Computed values

Task: estimate the r²SCAN result for Ac2 N6 Np1 Pa1 [P21/c, no. 14].
Answer: V/N 15.9 Å3/atom

Task: estimate the r²SCAN result for Ni4 Rh1 Zr1 [F-43m, no. 216].
Answer: V/N 12.6 Å3/atom

Task: estimate the r²SCAN result for Mo1 Ni3 Rh3 [P63/m, no. 176].
Answer: V/N 12.7 Å3/atom

Task: estimate the r²SCAN result for Ni15ZnSn4 [P4/mmm].
Answer: V/N 12.2 Å3/atom

Task: estimate the r²SCAN result for Au1 Si1 Y1 [P-6m2, no. 187].
Answer: V/N 20.8 Å3/atom
Experiment gives Au1 Si1 Y1 (P63mc) a volume of 20.03 Å³/atom (diffraction).

Q: What does r²SCAN give for ZrTi3Bi2 [C2/m]?
A: The V/N is 23.6 Å3/atom.

Task: estimate the r²SCAN result for Ag1 Sr2 Zn1 [P4/mmm, no. 123].
Answer: V/N 29.5 Å3/atom

Q: What does r²SCAN give for YCo4Ga [P6/mmm]?
A: The V/N is 14.3 Å3/atom.

Q: What does r2SCAN+rVV10 give for Li1 Rb2 Sb1 [Cmcm, no. 63]?
A: The V/N is 38.6 Å3/atom.

Task: estimate the r2SCAN+rVV10 result for In1 Se5 Y7 [Cmcm, no. 63].
Answer: V/N 25.3 Å3/atom

Q: What does r²SCAN give for Au1 Cr2 Pd9 [P4/mmm, no. 123]?
A: The V/N is 15.0 Å3/atom.

Q: What does r²SCAN give for La4Pt [I4/m]?
A: The V/N is 33.3 Å3/atom.

Task: estimate the r²SCAN result for Fe2 Ni3 Pd4 [C2/m, no. 12].
Answer: V/N 13.0 Å3/atom

Q: What does r²SCAN give for Cu1 Li2 Pa2 S6 [C2/m, no. 12]?
A: The V/N is 22.2 Å3/atom.

Task: estimate the r2SCAN+rVV10 result for Pb1 Te1 [I4/mmm, no. 139].
Answer: V/N 36.4 Å3/atom
When Pb1 Te1 (Fm-3m) is measured, the volume is 33.73 Å³/atom (diffraction).

Task: estimate the r²SCAN result for V1 Zn6 [Fm-3m, no. 225].
Answer: V/N 15.5 Å3/atom

Task: estimate the r2SCAN+rVV10 result for Ce1 Pb2 Rb3 S6 [C2/m, no. 12].
Answer: V/N 28.8 Å3/atom

Task: estimate the r2SCAN+rVV10 result for C10H8F5O4Re [P-1].
Answer: V/N 10.0 Å3/atom

Q: What does r2SCAN+U give for In1 Mg1 O4 V1 [C2/m, no. 12]?
A: The V/N is 11.8 Å3/atom.

Task: estimate the r²SCAN result for Cu1 La2 Rh3 Si4 [P-4m2, no. 115].
Answer: V/N 17.6 Å3/atom

Q: What does r²SCAN give for La1 Rh2 Y1 [Amm2, no. 38]?
A: The V/N is 22.3 Å3/atom.

Q: What does r2SCAN+rVV10 give for Eu1 I3 [Cmcm, no. 63]?
A: The V/N is 37.8 Å3/atom.

Q: What does r2SCAN+rVV10 give for C9H4OF4 [P1]?
A: The V/N is 10.3 Å3/atom.
As measured, it has a volume of 11.08 Å³/atom (120 K, diffraction).

Q: What does r²SCAN give for F4 Mg1 Sn1 [Cmc21, no. 36]?
A: The V/N is 13.9 Å3/atom.

Task: estimate the r2SCAN+rVV10 result for Cs1 F5 Pb2 [I4/mmm, no. 139].
Answer: V/N 18.6 Å3/atom

Task: estimate the r²SCAN result for In3 Sn2 Sr2 [C2/m, no. 12].
Answer: V/N 30.0 Å3/atom

Q: What does r2SCAN+rVV10 give for Br6 Cs1 Li1 Pb2 [R3, no. 146]?
A: The V/N is 35.3 Å3/atom.

Q: What does r2SCAN+rVV10 give for Cl6 Np1 Rb1 [P-31c, no. 163]?
A: The V/N is 32.1 Å3/atom.

Task: estimate the r²SCAN result for Mg2 Pd8 V1 [C2/m, no. 12].
Answer: V/N 15.1 Å3/atom

Task: estimate the r2SCAN+rVV10 result for PtO2N2 [R-3m].
Answer: V/N 13.4 Å3/atom

Task: estimate the r²SCAN result for Pt1 Ru1 Ti2 [Cmcm, no. 63].
Answer: V/N 15.1 Å3/atom

Q: What does r²SCAN give for Cu1 Mn2 Pd6 [Fmmm, no. 69]?
A: The V/N is 14.4 Å3/atom.